- W5Si2 (I4/mmm, no. 139): DFT (r2SCAN) enthalpy of formation -0.13 eV/atom
- Ba3Fe4Pd2As6 (I4/mmm, no. 139), double counting: fixed, bands: r2scan, kelvin: 600: r2SCAN+DMFT at 600 K with a fixed double counting relative DMFT spectral weight of the magnetic ions at the poorer gap edge (taken as 0 for no gap or a gap set by a wide band) 0.00 %
- SrFe5Ni4Si4 (I4/mcm, no. 140): DFT (r2SCAN) bulk elastic modulus 144 GPa
- LaScC2 (P21/m): r2SCAN+rVV10 volume 19.7 Å3/atom
- CaCo2B2N (I4/mmm, no. 139): DFT (r2SCAN) density 5.17 g cm⁻³, formation energy ΔE_cp relative to the most competing phases 75 meV atom⁻¹, cohesive energy of the solid 5.40 eV/atom, density of states at the Fermi level 0.38 per eV per atom
- LaBiSnS5 (P21/m, no. 11): r2SCAN+rVV10 density 5.53 g cm⁻³, formation energy ΔE_cp relative to the most competing phases 65 meV atom⁻¹, cohesive energy of the solid 4.29 eV/atom
- FeB (Cmcm, no. 63): DFT-PBEsol bulk elastic modulus 305 GPa; vs observed: FeB (Pnma): bulk modulus = 248 GPa (powder, X-ray diffraction in a diamond anvil cell to 24 GPa)
- full-Heusler Fe2HfSi: hybrid DFT (HSE06) calculated minimum direct band gap 2.05 eV
- HfSe (R-3m, no. 166), nonmagnetic calculation: r2SCAN+rVV10 enthalpy of formation -0.94 eV/atom
- Cd3Sb2S (P-6m2, no. 187), (0001)-oriented surface: r2SCAN+rVV10 E_surf 0.32 J/m^2
- GeTeSe (P21/m), (10-2) surface: r2SCAN+rVV10 E_surf 0.29 J/m^2
- Ti2SiAs (Cmcm, no. 63): DFT (r2SCAN) (remark: the crystal is unstable) energy released on H2 uptake 0.80 eV per molecule
- NbV7Te8 (P-3m1): hybrid DFT (HSE06) calculated energy gap including spin-orbit interaction 0.77 eV
- Rb6As2TeSe3S4 (P-1, no. 2): hybrid DFT (HSE06) magnetic moment per atom 0.00 μ_B/atom
- Bi2FeTe5 (P21/c, no. 14): r2SCAN+rVV10 maximum atomic magnetic moment μ_max 3.13 Bohr magnetons, saturation magnetization 0.00 T, energy gain of the FM state over the most stable alternative spin configuration -262 meV per magnetic atom
- ZnMn6O7 (R3, no. 146), (11-23)-oriented surface: r2SCAN+U (remark: may be polar) E_surf 1.34 J/m^2
- Fe2SBr2 (Pnma, no. 62): r2SCAN+rVV10 density 4.11 g cm⁻³, formation energy ΔE_cp relative to the most competing phases 19 meV atom⁻¹, cohesive energy of the solid 3.79 eV/atom
- Nb3N (C2221, no. 20): DFT-PBEsol density 8.31 g cm⁻³, formation energy ΔE_cp relative to the most competing phases 63 meV atom⁻¹, density of states at the Fermi level 0.61 per eV per atom
- Fr2AgBiBr6 (Fm-3m, no. 225): HSEsol volume 35.4 Å3/atom
- Hf6CrMn3Ga2N2 (R-3m, no. 166): DFT (r2SCAN) G 102 GPa, Young's modulus 247 GPa
- Bi2Tc2O7 (Ima2, no. 46): r2SCAN, by a search for non-collinear orders net magnetic moment (non-collinear calculation) 0.00 μB per formula unit
- Nb3Pd (Pm-3n), (321) surface: DFT (r2SCAN) E_surf 2.48 J/m^2
- Ca3Sb (Pnma): DFT (r2SCAN) density 2.86 g cm⁻³, formation energy ΔE_cp relative to the most competing phases 85 meV atom⁻¹, cohesive energy of the solid 2.91 eV/atom, density of states at the Fermi level 0.38 per eV per atom
- Ga2S9 (Aea2): r2SCAN+rVV10 magnetic moment per atom 0.00 μ_B/atom
- RhZrSbSe5 (C2/m, no. 12): r2SCAN+rVV10 density 6.13 g cm⁻³, formation energy ΔE_cp relative to the most competing phases 41 meV atom⁻¹, cohesive energy of the solid 4.36 eV/atom
- Ac2Ni3O9 (I23, no. 197): hybrid DFT (HSE06) calculated E_gap 2.25 eV
- In3O4 (Immm, no. 71): DFT (r2SCAN) magnetic moment per atom 0.00 μ_B/atom
- LiSiON (Pca21, no. 29): DFT (r2SCAN) bulk elastic modulus 112 GPa
- Ba2V2Se5 (Cmcm): DFT (r2SCAN) (remark: the magnetic order is undecided) maximum atomic magnetic moment μ_max 1.91 Bohr magnetons, saturation magnetization 0.18 T, spin polarization ratio at the Fermi energy (absolute value) 100 %, energy gain of the FM state over the most stable alternative spin configuration 0.0 meV per magnetic atom
- ZrW2N4 (C2/m, no. 12): r2SCAN+rVV10 density 10.42 g cm⁻³, cohesive energy of the solid 6.86 eV/atom
- BaPdSc2O6 (P63/mcm, no. 193): r2SCAN+rVV10 enthalpy of formation -2.74 eV/atom
- CsTl2Fe3O6 (P21, no. 4): r2SCAN+rVV10 enthalpy of formation -1.47 eV/atom